compound	space group	case	method	result	lab value
tetragonal Fe7Co3Pd3Ni	P4mm, no. 99	-	GGA-PBE	net magnetic moment 1.89 μB per atom	-
tetragonal FePd2PtNi4	P4mm, no. 99	+1.5% uniaxial strain parallel to [001]	GGA-PBE	volume 12.9 Å³ per atom	-
cubic NbN	Fm-3m, no. 225	-	CHGNet 0.3.0 (machine-learned potential)	elastic constant C11 279.1 GPa; elastic constant C12 207.3 GPa; elastic constant C44 -1.57 GPa	C11 608 GPa (295 K, neutron scattering), C12 134 GPa (295 K, neutron scattering), C44 117 GPa (295 K, neutron scattering)
trigonal ordered In0.5Sc0.5N	P3m1, no. 156	-	GW (G0W0@PBE)	computed smallest direct gap 2.312 eV	-
GaAlP2	Cm	-	GGA-PBEsol	hole mass (harmonic mean over directions) 0.338 m_e	-
wurtzite MgTe	P63mc	+3% uniaxial strain along [1-100], other dimensions held	HSE06@PBE	computed smallest direct gap 3.079 eV	unstrained MgTe (β, wurtzite, P63mc): band gap 3.49 eV (direct)
trigonal ordered Al0.5Ga0.5N	P3m1, no. 156	-1.5% uniaxial strain parallel to [1-100]	GW (G0W0@PBE)	computed smallest direct gap 4.030 eV	-
orthorhombic ordered Hf0.5Zr0.25Ti0.25O2	Pmm2, no. 25	-2% isotropic strain within the (001) plane	GGA-PBE	computed smallest direct gap 3.586 eV	-